Q: What does PBE+D3(BJ) give for Re2S3Se (P3m1)?
A: The elastic stiffness coefficient c$_{33}$ is 74.34 GPa, the elastic stiffness coefficient c$_{44}$ is 23.38 GPa and the VRH Poisson's ratio is 0.249.

Q: What does PBEsol give for LiOsSn$_2$O$_6$ (Fm-3m)?
A: The enthalpy of formation is -1.2 eV atom⁻¹.

Task: estimate the PBE result for Pb$_3$ZrHf$_2$O$_9$ (Cmm2).
Answer: electron effective mass m* 0.34 m_e

Q: What does PBEsol give for L10 NiCu (under uniaxial strain of +1% in the [110] direction, other dimensions fixed) (remark: doubtful)?
A: The DOS within ~0.2 eV of E$_F$ is 1.165 states/eV per atom.

Q: What does vdW-DF give for CaF2 (Pnma)?
A: The enthalpy of formation is -4.4 eV atom⁻¹.
As measured, CaF2 (Fm-3m) has a formation enthalpy of -1220 kJ/mol (298 K).

Q: What does PBE give for KNbO$_3$ (R-3) (remark: doubtful: it includes the strain energy of another functional's geometry)?
A: The energy per atom referenced to the R3m structure is -1.55 meV per atom.

Q: What does r2SCAN+rVV10 give for CdSnP$_2$ (R3m)?
A: The theoretical band gap is 0.0 eV.
As measured, CdSnP2 (chalcopyrite, I-42d) has a band gap of 1.17 eV (298 K, direct).

Task: estimate the PET-MAD-S 1.6+D3(BJ) (machine-learned potential) result for InTe (P6$_3$/mmc) (under biaxial strain of -3.6% in the (0001) plane, other dimensions fixed) (remark: without LO-TO splitting).
Answer: highest-frequency Γ mode without LO–TO splitting 223 1/cm

Q: What does LDA give for GeTiO$_4$ (Pmn2$_1$)?
A: The harmonic average of the effective mass of holes over crystal directions is 1.711 m_e.

Task: estimate the PBE result for ordered SnGe$_{0.5}$Si$_{1.5}$N$_4$ (Pm) (uniaxial [001] strain of +1.2%).
Answer: atomic volume 13 Å³/atom

Task: estimate the PBE+D3(BJ) result for ordered MoS$_{0.5}$Se$_{1.5}$ (P3m1).
Answer: crystallographic density D$_x$ 6.695 g/cm³, avg. NN distance r$_{NN}$ 2.485 Å, unit-cell parameter a 3.243 Å, unit cell dimension c 12.55 Å and ⟨d$_{NN}$⟩ (Mo site, 6-fold coordination) 2.495 Å

Task: estimate the PBE result for CaAl2ZrO6 (R32) (remark: doubtful: it includes the strain energy of another functional's geometry).
Answer: enthalpy of formation -3.1 eV atom⁻¹

Task: estimate the PBE+D3(BJ) result for Sr$_3$Fe$_2$O$_5$Br$_2$ (I4/mmm).
Answer: atomic volume 16 Å³/atom
As measured, it has a volume of 16.56 Å³/atom (diffraction).

Task: estimate the LDA result for CuGa$_5$Se$_8$ (P-42m).
Answer: enthalpy of formation -0.5 eV atom⁻¹

Q: What does MACE-MPA-0 (machine-learned potential) give for CaMg$_5$SnGeO$_2$ (Amm2)?
A: The enthalpy of formation is -1.2 eV atom⁻¹.

Q: What does PBEsol give for wurtzite GaAs?
A: The lowest ω$_{opt}$(Γ) (< 0 if imaginary) is 56.76 1/cm.

Task: estimate the PBE+D3(BJ) result for VSbCl (P3m1) (remark: not the ground state).
Answer: atomic volume 20 Å³/atom

Q: What does PBE give for Na$_3$NbO$_8$ (I-42m) (remark: doubtful)?
A: The harmonic average of the effective mass of holes over crystal directions is 5.657 m_e.

Q: What does SevenNet-0 (machine-learned potential) give for LaCuAl3 (I4mm)?
A: The atomic volume is 20 Å³/atom.

Task: estimate the PBEsol result for HfWO$_5$ (I4mm) (at 20 GPa).
Answer: atomic volume 14 Å³/atom

Task: estimate the PBE+D3 result for MgHg$_2$N$_2$ (P-3m1).
Answer: theoretical band gap 0.0 eV

Task: estimate the PET-MAD-S 1.6 (machine-learned potential) result for ordered Sn$_{0.5}$Ge$_{0.5}$Sb$_2$Se$_4$ (Cm) (remark: without LO-TO splitting).
Answer: highest-frequency Γ mode without LO–TO splitting 216 1/cm

Task: estimate the PBEsol result for Ta$_3$Al$_2$C$_3$Si$_2$ (R3m) (ε$_{biax}$ = +0.75% in the (10-10) plane).
Answer: unit cell dimension c 46.98 Å, crystallographic density D$_x$ 8.890 g/cm³, avg. NN distance r$_{NN}$ 2.234 Å, shortest center-to-vertex distance in the C coordination polyhedron 2.047 Å, distance from C to its farthest first-shell neighbor 2.262 Å and out-of-plane strain normal to (10-10) -0.373 %

Q: What does LDA give for Al$_4$C$_2$Ge (R3m) (at 9 GPa)?
A: The theoretical band gap is 0.0 eV.

Q: What does PBEsol give for Ti$_2$NbN$_3$ (I4/mmm) (ε$_{biax}$ = +2.25% in the (001) plane)?
A: The atomic volume is 10 Å³/atom.

Q: What does PBE give for cubic perovskite BaTiO$_3$?
A: The energy per atom referenced to the Amm2 structure is 12.08 meV per atom.

Q: What does r²SCAN give for GeBiSbSe$_4$ (Cm) (remark: doubtful: it includes the strain energy of another functional's geometry)?
A: The enthalpy of formation is -0.3 eV atom⁻¹.

Task: estimate the LDA result for tetragonal NaEuGa6 (P4/mmm, tetragonal) (remark: doubtful).
Answer: DOS within ~0.2 eV of E$_F$ 0.578 states/eV per atom and electron spin polarization in an energy window around E$_F$ 23.48 %

Task: estimate the PBEsol result for Nb$_3$Rh (Pm-3n).
Answer: DOS within ~0.2 eV of E$_F$ 0.765 states/eV per atom

Task: estimate the LDA result for InBP$_2$ (R3).
Answer: atomic volume 19 Å³/atom

Q: What does LDA give for ordered In$_{0.75}$Ga$_{0.25}$Te$_{0.25}$Se$_{0.75}$ (Cm)?
A: The atomic volume is 29 Å³/atom.

Q: What does PBEsol give for Co$_3$Ni$_3$Cu$_2$ (Pmm2) (ε$_{biax}$ = +1% in the (100) plane)?
A: The magnetic moment per atom is 0.8 Bohr magnetons per atom.